Experimentally, Mn2SiO4 (Pnma) has a bulk modulus of 128 GPa (300 K, isothermal, isotropic average).
Task: estimate the r²SCAN+rVV10 result for manganese orthosilicate (space group Pnma, #62).
Answer: bulk modulus 134 GPa

Task: estimate the PBE0 result for YAB (YAl3(BO3)4) (space group R32).
Answer: bulk modulus 204 GPa

Measurements on RbF (Fm-3m) find a bulk modulus of 27.33 GPa (298 K, adiabatic).
Task: estimate the vdW-DF-cx result for rocksalt rubidium fluoride (space group Fm-3m, #225).
Answer: bulk modulus 26 GPa

Task: estimate the r²SCAN+rVV10 result for bismuth germanate (space group I-43d, #220).
Answer: bulk modulus 64 GPa

Q: What does revTPSS give for Cs₂O₁₂TeW₃ (space group P6₃, #173)?
A: The bulk modulus is 48 GPa.

Experiment gives Co3O4 (Fd-3m) a bulk modulus of 190.5 GPa (polycrystal, 295 K, resonant ultrasound spectroscopy).
Q: What does optB86b-vdW give for cubic cobalt(II,III) oxide?
A: The bulk modulus is 217 GPa.

Task: estimate the r²SCAN+rVV10 result for inyoite (CaB₃O₃(OH)₅·4H₂O).
Answer: bulk modulus 34 GPa

Experimentally, AgAuTe4 (P2/c) has a bulk modulus of 41.1 GPa (low-pressure monoclinic P2/c, single crystal, 300 K, high-pressure XRD).
Q: What does BLYP, Reuss's bound, as under hydrostatic pressure give for AgAuTe4 (space group P2/c)?
A: The bulk modulus is 14 GPa.

Experimentally, LaNi5 (P6/mmm) has a bulk modulus of 126.8 GPa (single crystal).
Task: estimate the optB88-vdW result for CaCu5-type LaNi5 (space group P6/mmm).
Answer: bulk modulus 140 GPa

As measured, LaAl2 (Fd-3m) has a bulk modulus of 69 GPa.
Q: What does MS2 give for cubic Laves phase LaAl2 (space group Fd-3m)?
A: The bulk modulus is 72 GPa.

When Al2Mg3O12Si3 (Ia-3d) is measured, the bulk modulus is 173 GPa (pyrope).
Task: estimate the optB88-vdW result for Al₂Mg₃O₁₂Si₃ garnet.
Answer: bulk modulus 164 GPa

When ZnGa2O4 (Fd-3m) is measured, the bulk modulus is 233 GPa (spinel).
Q: What does BLYP give for spinel ZnGa2O4 (space group Fd-3m)?
A: The bulk modulus is 156 GPa.

Experiment gives MnWO4 (P2/c) a bulk modulus of 131 GPa (single crystal, high-pressure single-crystal diffraction of Macavei and Schulz).
Task: estimate the revPBE, Reuss's bound, as under hydrostatic pressure result for manganese tungstate (space group P2/c, #13).
Answer: bulk modulus 97 GPa

As measured, NaNO2 (Imm2) has a bulk modulus of 21.9 GPa (single crystal, diamond-anvil single-crystal XRD).
Q: What does BLYP give for ferroelectric sodium nitrite?
A: The bulk modulus is 23 GPa.

Measurements on CaMgSiO4 (Pnma) find a bulk modulus of 113.4 GPa (monticellite, 298 K).
Task: estimate the B3LYP result for monticellite (calcium magnesium orthosilicate).
Answer: bulk modulus 104 GPa

Measurements on CuAlS2 (I-42d) find a bulk modulus of 99 GPa (chalcopyrite).
Q: What does r²SCAN, Reuss's bound at 300 K give for chalcopyrite CuAlS2 (space group I-42d)?
A: The bulk modulus is 85 GPa.